First-principles data

## Ga2SbAs [No. 156], +3% (0001) biaxial strain
GGA-PBEsol results
calculated Eg: 0.0 eV
measured: unstrained GaAs0.5Sb0.5 (alloy, F-43m): band gap 0.81 eV

## ε-InSe [P-6m2]
PBE0 results
calculated Eg: 1.6 eV
measured: band gap 1.31 eV (4 K, near-band-edge photoluminescence peak)

## TiO2 [P3121], +1% uniaxial strain along [11-20]
AM05 results
calculated Eg: 3.4 eV
measured: unstrained TiO2 (phase not stated): band gap 3.1 eV (approximate)

## ZnGeN2 [No. 160]
MS2 results
calculated Eg: 0.0 eV
measured: ZnGeN2 (orthorhombic, Pna21): band gap 3.3 eV (direct)

## Mo4S6SeTe [Pm], at 2 GPa
GLLB-SC results
calculated Eg: 0.7 eV

## rutile VO2 [No. 136]
WC results
calculated Eg: 0.0 eV
measured: VO2 (P21/c): band gap 0.6 eV (298 K)

## SnGe9Si6 [No. 156], -1.2% (0001) biaxial strain
GFN1-xTB (tight binding) results
calculated Eg: 0.0 eV

## barium cadmium bismuth fluoride (BaCdBiF) [No. 129], under uniaxial strain of +1% in the [001] direction
PBE0@PBE results
calculated Eg: 1.5 eV